Q: What does r²SCAN, from the optical spectrum give for SrPdN (P4₂/mmc)?
A: The ωp,intra is 4.18 eV.

Task: estimate the r²SCAN, for the best-conducting or the mean polarisation result for ZnAl3 (Pm-3m).
Answer: lowest plasmon resonance energy (max-conductivity or avg. polarization) 15.84 eV

Q: What does r2SCAN give for K₂Si₄O₉ (C2)?
A: The net magnetic moment μ is 0.00 μ_B/atom.

Q: What does r2SCAN give for LiSbTe₂ (R3̄m)?
A: The enthalpy of formation is -0.50 eV per atom.

Task: estimate the the Bethe-Salpeter equation (on r²SCAN's bands) result for antifluorite K2O (Fm-3m).
Answer: Bethe-Salpeter binding energy Eb of the first singlet exciton 0.764 eV, energy separation from S1 to the first bright excitonic state 0.000 meV, total oscillator strength f_tot of the first bright exciton 3.01 per nm³ and oscillator strength f of the lowest-energy bright exciton, maximized over light polarization 3.0 per nm³

Q: What does PBEsol give for AlB2-type TaB₂ (P6/mmm)?
A: The phonon contribution to the resistivity at T = 300 K along the best-conducting axis is 9.45 μΩ·cm, the ratio of the largest to the smallest principal resistivity is 1.02, the phonon-limited electrical resistivity at 77 K from the Ziman formula is 1.29 μΩ·cm, the temperature coefficient of resistivity (TCR) due to electron-phonon scattering at 300 K is 0.42 % per K, the Drude relaxation time at 300 K is 6.0 fs and the PBEsol plasma energy is 9.20 eV.

Task: estimate the PBEsol result for Mg₂Pt (I4/mcm).
Answer: phonon contribution to the resistivity at T = 300 K along the best-conducting axis 7.06 μΩ·cm, ratio of the largest to the smallest principal resistivity 1.74, phonon-limited electrical resistivity at 77 K from the Ziman formula 1.26 μΩ·cm, temperature coefficient of resistivity (TCR) due to electron-phonon scattering at 300 K 0.37 % per K, Drude relaxation time at 300 K 24.8 fs and PBEsol plasma energy 4.90 eV

Q: What does HSE06 give for CrBr₂ (C2/m)?
A: The calculated band gap is 2.91 eV.

Q: What does r2SCAN give for La₂MgZrO₆ (R3̄)?
A: The mean atomic volume is 13.2 Å^3/atom.

Task: estimate the r2SCAN result for Na₂Al₂O(BO₃)₂ (P3̄1c).
Answer: theoretical density 2.53 g cm⁻³, decomposition energy (negative if stable) 11 meV per atom and cohesive energy 5.97 eV per atom
In experiments on Na2Al2O(BO3)2 (P-31c), the density is 2.532 g/cm³ (trigonal, powder, calculated from X-ray cell, X-ray Rietveld refinement).

Q: What does PBEsol give for Ac₂BiTe (R3̄m)?
A: The logarithmically averaged phonon energy ħω_log is 8.7 meV and the λ⟨ω²⟩ is 26 meV².

Task: estimate the HSE06 result for InTe (R3̄m).
Answer: calculated direct band gap 1.21 eV and theoretical density 5.15 g cm⁻³
When InTe (I4/mcm) is measured, the band gap is 0.22 eV (polycrystal, optical absorption). When InTe (tetragonal, I4/mcm) is measured, the density is 6.29 g/cm³.

Q: What does r²SCAN with spin-orbit coupling give for half-Heusler LiMgSb?
A: The r2SCAN spin splitting at the conduction band minimum is 0.000 meV, the VBM spin splitting (r2SCAN) is 0.000 meV, the r²SCAN valence-band split-off gap Δso is 0.638 eV, the r2SCAN k-linear spin-splitting coefficient at the CBM is 0.00 eV Å and the valley splitting energy at the top of the valence band with the r2SCAN meta-GGA is 0.000 meV.

Task: estimate the r2SCAN result for Mg2Rh5SiB2 (P4/mbm).
Answer: net magnetic moment μ 0.00 μ_B/atom

Task: estimate the r²SCAN+rVV10 result for KMgBr₃ (Cmcm) (remark: without LO-TO splitting).
Answer: top zone-centre optical mode 267 cm^-1

Task: estimate the r2SCAN result for NiPdZn2 (P4/mmm).
Answer: enthalpy of formation -0.40 eV per atom

Task: estimate the rev-vdW-DF2 result for PdPtI8 (Cmmm).
Answer: enthalpy of formation -0.10 eV per atom

Q: What does r2SCAN give for MgZn5O6 (Cm)?
A: The mean atomic volume is 11.8 Å^3/atom.

Task: estimate the PBEsol result for Ca₂AcHF₆ (Imm2).
Answer: enthalpy of formation -3.53 eV per atom

Q: What does r2SCAN give for M'-LuTaO₄?
A: The mean atomic volume is 11.9 Å^3/atom.
Experimentally, LuTaO4 (P2/c) has a volume of 11.92 Å³/atom (diffraction).

Q: What does r2SCAN give for Ac₂MgZrO₆ (P2₁/c)?
A: The theoretical density is 7.99 g cm⁻³, the decomposition energy (negative if stable) is -25 meV per atom and the cohesive energy is 6.74 eV per atom.

Q: What does HSE06 give for ZnSe?
A: The calculated direct band gap is 2.42 eV.
Experimentally, it has a band gap of 2.58 eV (sphalerite, at Γ).

Task: estimate the r²SCAN+rVV10 result for ZrCuSiAs-type LaZnAsO.
Answer: enthalpy of formation -2.11 eV per atom

Task: estimate the r2SCAN result for LiPt₂Zn (Fm3̄m).
Answer: volume-normalized absorption cross-section of a small spherical particle in water, averaged over λ = 700–1350 nm 4.2 μm² per μm³ and volume-normalized absorption cross-section of a small spherical particle in water, averaged over λ = 400–700 nm 16.0 μm² per μm³

Task: estimate the r2SCAN result for NaAlSiS₄ (I4̄).
Answer: clamped-ion dielectric permittivity ε(∞) 4.14, lowest Γ-point optical vibrational wavenumber 95 cm^-1, highest zone-centre phonon wavenumber with the longitudinal-optical (LO) correction 570 cm^-1 and mean polar phonon frequency 166 cm^-1

Q: What does r2SCAN give for Y2O2S (P63/mmc)?
A: The mean atomic volume is 16.5 Å^3/atom.

Q: What does vdW-DF3-opt2 give for CdBe₃Te₄ (I4̄2m)?
A: The mean atomic volume is 25.1 Å^3/atom.

Q: What does r²SCAN, from the optical spectrum give for MgAuGa (Pnma)?
A: The ωp,intra is 5.84 eV.

Task: estimate the r²SCAN+rVV10, for the best-conducting or the mean polarisation result for Hg₂InNbF₆ (P3̄1m).
Answer: lowest plasmon resonance energy (max-conductivity or avg. polarization) 4.58 eV

Q: What does r2SCAN give for LaAlSn (I41md)?
A: The net magnetic moment μ is 0.00 μ_B/atom.

Task: estimate the r2SCAN result for RbK₇ZnSn (Pbcm).
Answer: theoretical density 1.45 g cm⁻³ and cohesive energy 1.22 eV per atom

Task: estimate the PBEsol, Reuss's bound at 300 K result for BeAlB (F-43m).
Answer: PBEsol-calculated K_Reuss at 300 K 137 GPa